DFT results

SevenNet-l3i5 (machine-learned potential) gives LaScCu₂O₄ (P3̄m1) (remark: without LO-TO splitting) an ω_max(Γ) of 728 cm⁻¹. r2SCAN gives Ga₂Al₂As₃Sb (P3m1) a heat of formation of -0.45 eV per atom. SOGGA gives TiPd₃ (Pmmn) (ε_biax = +1.5% in the (001) plane) (remark: doubtful: the average over energy may be far from the value at the Fermi level itself, and can even change the other way) a density of states within about 0.2 eV of the Fermi energy of 0.507 states/eV per atom. r2SCAN gives Ca₂Ag₈BiSb (P4̄m2) (+4.5% [100]/[001] shear strain) a density of states within about 0.4 eV of the Fermi energy of 0.335 states/eV per atom, an elastic strain energy of 3.777 meV per atom and a shear stress component of 1.235 GPa. HSEsol gives Cu₂NiSnO₄ (P2/m) (AFM ↑↓↑↓) (remark: doubtful: the k-points may have missed a band edge, or a crossing of bands) a calculated band gap of 2.04 eV. r2SCAN gives Tl₆WO₁₂ (R3̄) a heat of formation of -1.14 eV per atom. PBEsol gives Pb₆SiO₈ (F4̄3m) a directional harmonic mean hole mass ⟨1/mh*⟩⁻¹ of 2.099 m₀. r²SCAN+rVV10 gives C2H4N4 (P21/c) an electron band mass of 1.09 m₀. PET-OMat-S (machine-learned potential) predicts that Hf₃TaN (Pm3̄m) has a lowest q = 0 optical phonon frequency ν_opt (minus sign if imaginary) of 118.8 cm⁻¹. PBEsol+DMFT gives MgTaCo₂ (Fm3̄m) (using the MgTaRu₂ cell parameters) a maximum long-time d-shell magnetic moment in the paramagnetic phase of 0.466 μ_B, a maximum equal-time d-shell moment of 1.478 μ_B and a m*/m_band of 1.886. In the lab, Cd0.2Zn0.8Se (alloy, zincblende, F-43m) shows a band gap of 2.37 eV (film, 300 K, spectroscopic ellipsometry). HSE06 gives CdZn₄Se₅ (I4/mmm) a calculated band gap of 0.00 eV. When unstrained Nb2O5 (U3O8 type) is measured, the band gap is 3.3 eV. HSE06 predicts that R-Nb2O5 (C2/m) (+1.2% uniaxial strain along [001]) has a calculated band gap of 3.92 eV. CHGNet 0.3.0 (machine-learned potential) predicts that ZnGaAlS₄ (I4̄) has a volume of 21.8 A^3/atom. r2SCAN gives Fe₇Pt₂Co₅ (P4/mmm) (pressure: 3 GPa) a density of states within about 0.4 eV of the Fermi energy of 0.521 states/eV per atom, a spin polarisation in the vicinity of the Fermi level of -51.53 % and a highest spin moment of any atom of 3.082 μ_B. r2SCAN gives Cs₄Pb₂Cl₄IBr₃ (Amm2) an electron band mass of 0.34 m₀. WC predicts that A15 Cr₃Ru (remark: doubtful: the average over energy may be far from the value at the Fermi level itself, and can even change the other way) has a density of states within about 0.2 eV of the Fermi energy of 1.460 states/eV per atom.